| Compound | Symmetry | System | Theory | Remark | Result | expt. |
|---|---|---|---|---|---|---|
| ordered Ge<sub>0.5</sub>Si<sub>0.5</sub>O<sub>2</sub> | F-43m, No. 216 | - | B3LYP | - | calculated bandgap energy 6.25 eV | - |
| Mg<sub>4</sub>S<sub>2</sub>SeTe | P3m1, No. 156 | - | DFT-r2SCAN | - | CBM effective mass 0.26 mₑ | - |
| GeSb<sub>2</sub>Te<sub>4</sub> (GST124) | - | isolated sheet | DFT-PBE | - | CBM effective mass 0.09 mₑ | - |
| MoReS<sub>2</sub>Te<sub>2</sub> | - | isolated sheet, uniaxially strained by +2.4% along a shortest lattice vector | DFT-PBE | doubtful | electron work function 3.64 eV | - |
| ordered In<sub>0.25</sub>Al<sub>0.75</sub>N | Cm, No. 8 | - | SCAN | - | CBM effective mass 0.26 mₑ | - |
| Sr2TiSnO6 | Fm-3m | - | DFT-PBE | doubtful | CBM effective mass 3.06 mₑ | - |
| FeIrNi2 | Pmm2 | at 6 GPa | DFT-PBE | - | maximum first-shell bond length around iridium 2.646 Å; volume change -2.591 % | - |
| Ge<sub>2</sub>CO<sub>2</sub> | I-4m2, No. 119 | +1% biaxial strain in (001), no Poisson relaxation | r²SCAN+D3(BJ) | - | E(ε) − E(0) 2.437 meV/atom; average in-plane stress (tensile positive) 3.553 GPa | - |
| YSc<sub>2</sub>InN<sub>4</sub> | I-4m2, No. 119 | -0.8% [110] uniaxial strain | PET-OMat-S (machine-learned potential) | - | volume per atom 12.7 Å³/atom | - |
| B11 TiCu | - | -0.5% isotropic strain within the (100) plane | EAM (force field) | - | E(ε) − E(0) 0.059 meV/atom; average in-plane stress (tensile positive) -0.166 GPa | - |
| PtNi3Cu2Al4 | P3m1 | -0.5% biaxial strain in the (10-10) plane | DFT-PBEsol | - | volume per atom 13.6 Å³/atom | - |
| rhombohedral BaTiO3 | R3m | +1.6% biaxial strain in the (0001) plane | rigid-ion Morse (force field) | doubtful | volume per atom 13.1 Å³/atom | unstrained BaTiO3 (R3m): volume 12.84 Å³/atom (diffraction) |
| MoSe<sub>2</sub> (molybdenum diselenide) | - | isolated sheet | DFT-HSE06 | - | calculated minimum direct band gap 1.897 eV | - |
| InCr2Mn3O9 | P63cm | - | PBE+U | - | a 5.825 Å; lattice parameter c 11.52 Å | - |
| Ti<sub>2</sub>ZrNbGe<sub>2</sub>Si<sub>6</sub> | C222, No. 21 | +0.8% isotropic strain within the (010) plane | DFT-r2SCAN | - | volume per atom 15.4 Å³/atom | - |
| Ta<sub>5</sub>FeB<sub>4</sub> | P-3m1, No. 164 | - | DFT-PBE | - | magnetic moment 0.18 Bohr magnetons per atom | - |
| LaYO<sub>3</sub> (lanthanum yttrium oxide) | P3m1, No. 156 | under 2.5 GPa pressure | DFT-PBEsol | - | volume change -1.858 % | - |
| GeSc<sub>2</sub>Te<sub>4</sub> | I-4m2, No. 119 | - | PET-OMAD-S (machine-learned potential) | - | volume per atom 28.0 Å³/atom | - |
| vacancy-ordered double perovskite cesium tin(IV) iodide | - | - | MACE-MPA-0 (machine-learned potential) | - | polycrystalline P-wave velocity 1.755 km/s; polycrystalline shear wave velocity 0.870 km/s; Θ<sub>D</sub> (elastic) 79.91 K | - |
| BaPbHf<sub>2</sub>O<sub>6</sub> | Pmm2, No. 25 | - | SCAN | - | volume per atom 14.2 Å³/atom | - |
| Sb<sub>2</sub>SiO<sub>5</sub> | Imm2, No. 44 | - | vdW-DF2 | doubtful: it includes the strain energy of another functional's geometry | formation energy -1.45 eV per atom | - |
| TaSnSe<sub>4</sub> | - | isolated sheet, biaxially strained in plane by +1% | AM05 | - | average DOS within approximately ±0.2 eV of the Fermi level 0.448 states/eV per atom; E(ε) − E(0) 2.197 meV/atom; avg. in-plane σ<sub>2D</sub> (tension > 0) 0.681 N/m | - |
| ordered ZnS<sub>0.6</sub>Te<sub>0.4</sub> | R3m, No. 160 | -2% [11-20] uniaxial strain | DFT (LDA) | - | E(ε) − E(0) 2.459 meV/atom; longitudinal stress in uniaxial tension (+) or compression (−) -1.797 GPa | - |
| W<sub>3</sub>TaS<sub>4</sub>Se<sub>4</sub> | P3m1, No. 156 | +0.8% isotropic strain within the (0001) plane | GFN1-xTB (tight binding) | - | calculated bandgap energy 0.00 eV | - |